Ag2 P1 Se3 [#2]; DFT-HSE06; calculated smallest valence-to-conduction band separation at the same k-point 1.54 eV
K1 La1 S6 Zr2 [#12]; DFT-HSE06; calculated smallest valence-to-conduction band separation at the same k-point 2.94 eV
Bi2 O5 Se1 [#36]; DFT-HSE06; calculated smallest valence-to-conduction band separation at the same k-point 4.13 eV
cubic Rb2KScF6; DFT-HSE06; calculated smallest valence-to-conduction band separation at the same k-point 8.68 eV
As1 At3 Ba1 Ra2 [#47]; DFT-r2SCAN; calculated smallest valence-to-conduction band separation at the same k-point 1.38 eV
Rb2PtI2Cl4 [I4/mmm]; DFT-HSE06; calculated smallest valence-to-conduction band separation at the same k-point 1.79 eV
Ag1 Nb1 Se2 [#186]; DFT-HSE06; calculated smallest valence-to-conduction band separation at the same k-point 1.07 eV
chalcopyrite AgAlS2 [#122]; DFT-HSE06; calculated smallest valence-to-conduction band separation at the same k-point 3.16 eV; vs experimental value: band gap = 3.19 eV (the energy of the direct band-edge exciton, at 300 K, by thermoreflectance spectroscopy, on a single crystal)
Au1 Ba2 O4 Y1 [#123]; DFT-HSE06; calculated smallest valence-to-conduction band separation at the same k-point 3.01 eV
Al1 Ni2 O6 Rb1 [#162]; DFT-HSE06; calculated smallest valence-to-conduction band separation at the same k-point 3.45 eV
GdAlO3 perovskite; DFT-HSE06; calculated smallest valence-to-conduction band separation at the same k-point 6.92 eV; ρ 7.45 g/cm3; vs experimental value: optical gap = 7.08 eV (host exciton energy), density = 7.44 g/cm³ (perovskite)
RaBaOSe [P4/nmm]; DFT-HSE06; calculated smallest valence-to-conduction band separation at the same k-point 3.17 eV
PbHgF4 [Pmc21]; DFT-HSE06; calculated smallest valence-to-conduction band separation at the same k-point 3.61 eV
F6 Ga1 In1 Rb2 [#225]; DFT-HSE06; calculated smallest valence-to-conduction band separation at the same k-point 4.74 eV
K1 Te1 [#194]; DFT-HSE06; calculated smallest valence-to-conduction band separation at the same k-point 1.46 eV
Mo1 N6 W1 Y2 [#7]; DFT-HSE06; calculated smallest valence-to-conduction band separation at the same k-point 2.28 eV
Br1 F2 [#5]; DFT-HSE06; calculated smallest valence-to-conduction band separation at the same k-point 3.68 eV
CoCN2 [P63/mmc]; DFT-HSE06; calculated smallest valence-to-conduction band separation at the same k-point 3.35 eV
Cs7V2F11 [I4/mmm]; r²SCAN+U; calculated smallest valence-to-conduction band separation at the same k-point 2.56 eV
Sr2MgAs2 [Cmc21]; DFT-HSE06; calculated smallest valence-to-conduction band separation at the same k-point 1.88 eV
K5 Na3 O4 [#38]; DFT-HSE06; calculated smallest valence-to-conduction band separation at the same k-point 3.06 eV; ρ 2.40 g/cm3
Ag3 Hg1 Rb1 S2 [#164]; DFT-HSE06; calculated smallest valence-to-conduction band separation at the same k-point 0.89 eV
RbSn [C2/c]; DFT-PBE; calculated smallest valence-to-conduction band separation at the same k-point 0.86 eV
Li5BiI2 [P63/mmc]; DFT-HSE06; calculated smallest valence-to-conduction band separation at the same k-point 2.31 eV